{"compound": "V2Cl3Br3", "system": "sheet, on the lattice of Ti2Cl3Br3", "method": "PBEsol+U", "largest spin moment on one atom [μB]": 1.988}
{"compound": "cubic Co₄B₆O₁₃", "space_group": "I4̄3m, no. 217", "method": "PBE+U", "largest spin moment on one atom [μB]": 2.700}
{"compound": "orthorhombic ordered Sr₀.₅Ca₀.₅Mn₂O₄", "space_group": "Immm, no. 71", "method": "PBE+U", "largest spin moment on one atom [μB]": 3.740}
{"compound": "monoclinic MgGd₂PtO₆", "space_group": "P2₁/c, no. 14", "method": "PBE+U", "largest spin moment on one atom [μB]": 6.840}
{"compound": "orthorhombic CrPtSi", "space_group": "Pnma, no. 62", "method": "DFT-PBE", "largest spin moment on one atom [μB]": 2.960}
{"compound": "Ca2LuVO6", "space_group": "P21/c", "method": "DFT-r2SCAN", "largest spin moment on one atom [μB]": 0.000}
{"compound": "trigonal MoVS₂Se₂", "space_group": "P3m1, no. 156", "system": "+3% biaxial strain in the (0001) plane", "method": "PBE+D3(BJ)", "largest spin moment on one atom [μB]": 0.740, "energy relative to the unstrained cell [meV/atom]": 21.30, "mean in-plane stress, positive in tension [GPa]": 6.161}
{"compound": "Mn2Co2V2O9", "space_group": "P-3c1", "method": "PBE+U", "largest spin moment on one atom [μB]": 4.530}
{"compound": "cubic V₃Co₃B", "space_group": "Fd3̄m, no. 227", "method": "DFT-PBE", "largest spin moment on one atom [μB]": 0.000}
{"compound": "CaCuV4O12", "space_group": "P-1", "system": "-0.75% biaxial strain in the (001) plane", "method": "DFT-PBE", "largest spin moment on one atom [μB]": 0.589, "energy relative to the unstrained cell [meV/atom]": 0.575, "mean in-plane stress, positive in tension [GPa]": -0.513}
{"compound": "cubic SrCo₃Ir₄O₁₂", "space_group": "Im3̄, no. 204", "method": "PBE+U", "largest spin moment on one atom [μB]": 2.520}
{"compound": "Mn3VGeO7", "space_group": "P63", "method": "PBE+U", "largest spin moment on one atom [μB]": 4.610}
{"compound": "tetragonal Cr₃AgN", "space_group": "P4̄m2, no. 115", "method": "HSE03", "largest spin moment on one atom [μB]": 2.723}
{"compound": "orthorhombic NaSnVO₄", "space_group": "Pmc2₁, no. 26", "method": "PBE+U", "largest spin moment on one atom [μB]": 1.880}
{"compound": "trigonal Mn₂Sb₂O₅", "space_group": "P3̄m1, no. 164", "method": "rev-vdW-DF2", "largest spin moment on one atom [μB]": 4.394}
{"compound": "Cu2CoSnSe4", "space_group": "C2", "method": "DFT-r2SCAN", "largest spin moment on one atom [μB]": 2.306}
{"compound": "trigonal MgNiO₂", "space_group": "P3m1, no. 156", "system": "on the lattice of FeNiO2", "method": "AM05", "largest spin moment on one atom [μB]": 1.554}
{"compound": "LiMnNbO4", "space_group": "P4322", "method": "DFT (LDA)", "remark": "not the ground state", "largest spin moment on one atom [μB]": 4.303}
{"compound": "orthorhombic Ca₂Fe₅B₄", "space_group": "Fmmm, no. 69", "method": "DFT-PBE", "largest spin moment on one atom [μB]": 1.770}
{"compound": "triclinic Ba₂LaRuO₆", "space_group": "P1̄, no. 2", "system": "-1% uniaxial strain along [100]", "method": "WC", "largest spin moment on one atom [μB]": 1.859, "experiment": "unstrained Ba2LaRuO6 (P-1): ordered moment 1.96 μB (powder, for Ru, neutron diffraction)"}
{"compound": "monoclinic sodium chromium oxide (NaCrO₂)", "space_group": "C2/m, no. 12", "method": "PBE+U", "largest spin moment on one atom [μB]": 2.887}
{"compound": "cubic Mn₂Ta₂O₇", "space_group": "Fd3̄m, no. 227", "system": "spins ferromagnetic", "method": "DFT-HSE06", "largest spin moment on one atom [μB]": 4.641}
{"compound": "rhombohedral Cr₂AlVSe₆", "space_group": "R3, no. 146", "system": "on the lattice of Cr2AlNbSe6", "method": "DFT-PBE", "largest spin moment on one atom [μB]": 3.382}
{"compound": "VTaO4", "space_group": "R-3m", "method": "DFT-r2SCAN", "largest spin moment on one atom [μB]": 1.925}
{"compound": "monoclinic copper(I) chromite (CuCrO₂)", "space_group": "C2/m, no. 12", "system": "+1% biaxial strain in the (001) plane", "method": "mBJ", "largest spin moment on one atom [μB]": 2.723, "experiment": "CuCrO2 (R-3m): ordered moment 2.8 μB (for Cr, give or take 0.2, the largest moment of an elliptical helix, at 5 K, by neutron diffraction, on a single crystal)"}
{"compound": "hexagonal VCrIr₂B₂", "space_group": "P6̄2m, no. 189", "method": "DFT-PBE", "largest spin moment on one atom [μB]": 0.080}
{"compound": "MnS", "space_group": "P63/mmc", "method": "HSEsol", "largest spin moment on one atom [μB]": 4.097, "experiment": "MnS (α, Fm-3m): ordered moment 5 μB (for Mn, low temperature, neutron diffraction)"}
{"compound": "rock-salt cerium monophosphide", "method": "PBE+D3", "largest spin moment on one atom [μB]": 0.395, "experiment": "ordered moment 0.8 μB (for Ce)"}
{"compound": "monoclinic AgCr₃O₂F₆", "space_group": "P2₁/c, no. 14", "method": "PBE+U", "largest spin moment on one atom [μB]": 2.940}
{"compound": "Cs2Cu2Cl3Br3", "space_group": "Cm", "method": "DFT (LDA)", "largest spin moment on one atom [μB]": 0.001}
{"compound": "monoclinic nickel diiodide (NiI₂)", "space_group": "C2/m, no. 12", "system": "-2.4% uniaxial strain along [100], other dimensions held", "method": "DFT-PBE", "largest spin moment on one atom [μB]": 1.262, "experiment": "unstrained NiI2 (C2/m): ordered moment 1.6 μB (for Ni, 4.2 K)"}
{"compound": "monoclinic Bi₂RuFeO₆", "space_group": "C2/m, no. 12", "system": "at 4.5 GPa", "method": "HSE03", "largest spin moment on one atom [μB]": 4.176}